First-principles data

| Crystal | Symmetry | Theory | Remark | Result | expt. |
|---|---|---|---|---|---|
| tetragonal Cs5At4Cl | P4/mmm | r2SCAN+rVV10 | - | density 5.47 g/cm³; energy above competing phases 21 meV/atom | - |
| VCrPt2 | P4/mmm | GGA-PBEsol | - | net moment 0.00 μB/atom | - |
| trigonal C7P2O3 | P3 | r2SCAN+rVV10 | - | volume 14.3 Å³/atom | - |
| orthorhombic calcium fluoride (CaF2) | Pnma | GGA-PBE | - | volume 12.9 Å³/atom | CaF2 (Fm-3m): volume 13.59 Å³/atom (diffraction) |
| tetragonal Ta2ReIr5B | P4/nmm | r²SCAN | - | density 19.86 g/cm³; energy above competing phases 112 meV/atom; cohesive energy 7.83 eV/atom; states at Fermi level 0.32 per eV per atom | - |
| triclinic KAl2H7 | P-1 | r²SCAN | - | volume 11.2 Å³/atom | - |
| BaCrO3 | P63/mmc | r2SCAN+U | - | energy of formation -2.57 eV/atom | - |
| monoclinic iron phosphate (FePO4) | Cc | GGA-PBE | - | energy of formation -1.83 eV/atom | FePO4 (phase not stated): formation enthalpy -299.6 kcal/mol (298 K) |
| hexagonal chromium arsenide (CrAs) | P6_3/mmc | r²SCAN | - | density 6.31 g/cm³; energy above competing phases -121 meV/atom; cohesive energy 3.58 eV/atom; states at Fermi level 0.32 per eV per atom | CrAs (B31 (MnP type), Pnma): density 6.81 g/cm³ |
| tetragonal Tl2SeBr6 | I4/m | HSE | - | calculated band gap 2.31 eV | - |
| tetragonal ordered Mg0.5Zn0.5F2 | I4_1/a | r2SCAN+rVV10 | - | density 4.32 g/cm³; energy above competing phases 85 meV/atom; cohesive energy 4.33 eV/atom | - |
| trigonal Li3Br2Cl | P-3m1 | HSE | - | calculated band gap 6.29 eV | - |
| HfReB4 | Cmmm | r²SCAN | - | bulk modulus 284 GPa | - |
| orthorhombic chromyl fluoride (CrO2F2) | Fmm2 | r2SCAN+rVV10 | - | energy of formation -2.04 eV/atom | - |
| rhombohedral Ba2TmBiO6 | R-3 | GGA-PBE | 4f moments left out | net moment 0.00 μB/atom | - |
| OsSBr9 | R3 | r2SCAN with spin-orbit coupling, self-consistent | - | self-consistent anisotropy constant K in r2SCAN 2.12 MJ/m³; self-consistent anisotropy energy per magnetic atom in r2SCAN 4.923 meV | - |